Computed values

AM05 gives Pd4AgAl5 [No. 123] a computed band-gap energy of 0.00 eV.
r2SCAN gives antiperovskite Mn3ZnN a wavenumber of the lowest-lying optical phonon at the Brillouin zone centre (negative if imaginary) of 156.7 cm^-1.
LDA predicts that MgZrTiO5 [Cmc21] has a V/N of 12.0 Å^3/atom.
r2SCAN predicts that Ga3Al2N2As3 [No. 160] (at the lattice parameters of Ga3Al2N2P3) (remark: without LO-TO splitting) has a highest-frequency Γ mode without LO–TO splitting of 740 cm^-1.
PBEsol predicts that zincblende boron nitride (-0.5% (111) biaxial strain) (remark: without LO-TO splitting) has a highest-frequency Γ mode without LO–TO splitting of 1064 cm^-1. In experiments on unstrained BN (zinc blende (cubic), F-43m), the highest zone-centre phonon is 1056 cm⁻¹ (Raman scattering).
HSE06 predicts that kesterite BeCu2SnSe4 has a ΔHf of -0.54 eV/atom.
LDA gives Sn2Mn2S3Te [Pm] a V/N of 22.7 Å^3/atom.
HSE06 predicts that VMoP2 [No. 26] has a ΔHf of -0.80 eV/atom.
HSE06 predicts that Ti2Pt2GeSi [No. 115] has a V/N of 17.0 Å^3/atom.
HSE06 predicts that fergusonite lanthanum niobate (+2% (010) biaxial strain) has a computed band-gap energy of 5.30 eV. In the lab, unstrained LaNbO4 (monoclinic fergusonite, C2/c) shows a band gap of 4.35 eV (powder, UV-vis diffuse reflectance).
r2SCAN gives TaPtAl [No. 107] a product of resistivity and electron mean free path in the ab plane of 17.47 10⁻¹⁶ Ω m² and a ρλ along the c-axis of 30.27 10⁻¹⁶ Ω m².
PBEsol gives Sc4Ru3In [No. 123] an elastic stiffness coefficient c33 of 179.3 GPa, an elastic stiffness coefficient c44 of 53.99 GPa, a Poisson's ratio from the Hill-averaged bulk and shear moduli of 0.324, a speed of sound (longitudinal, polycrystalline) of 5.304 km/s, a polycrystalline transverse sound velocity of 2.709 km/s and a Debye temperature derived from elastic moduli of 350.2 K.
LMBJ gives SrAl4S7 [No. 15] (uniaxial strain ε = -2% along [010]) a computed band-gap energy of 3.96 eV.
GFN1-xTB (tight binding) gives cubic aluminum arsenide (+1% equibiaxial strain in (111), other strain components zero) a ΔE vs. the undeformed cell of 2.051 meV atom⁻¹ and a ⟨σ∥⟩ (tension positive) of 1.488 GPa.
PBEsol gives TiWAl [No. 63] an incompressibility of 174 GPa.
PET-OMat-S (machine-learned potential) gives La2CuPS5 [No. 46] a V/N of 21.1 Å^3/atom.
HSE06 gives ZrRu4Ga3 [No. 123] a ΔHf of -0.64 eV/atom.
r2SCAN gives LaZnSi [No. 109] an electronic density of states near the Fermi level (within about 0.2 eV) of 0.659 states/eV per atom.
PET-OMat-S (machine-learned potential) gives Cd2Be2S3Se [No. 25] an incompressibility of 66 GPa.
r2SCAN gives Bi3SbNb4O16 [No. 1] a D_calc of 6.895 g/cm³, an average nearest-neighbor distance of 1.957 Å, a lattice constant a of 5.530 Å, a lattice parameter b of 7.652 Å, a c lattice constant of 8.031 Å and a Bi–neighbour distance averaged over the 6 closest atoms of 2.418 Å.
PET-OMat-S (machine-learned potential) gives Ta4GaZnC2 [No. 187] a V/N of 14.5 Å^3/atom.
r2SCAN gives scheelite-type barium molybdate [No. 88] (+1.5% equibiaxial strain in (001), other strain components zero) a ΔE vs. the undeformed cell of 3.427 meV atom⁻¹ and a ⟨σ∥⟩ (tension positive) of 2.096 GPa.
SevenNet-l3i5 (machine-learned potential) gives Hf2NbAlC4 [No. 47] (remark: without LO-TO splitting) a highest-frequency Γ mode without LO–TO splitting of 723 cm^-1.
HSE06 predicts that BaSF [No. 12] has a computed minimum direct band gap of 3.690 eV. In the lab, it shows a band gap of 2.7 eV (optical reflectance).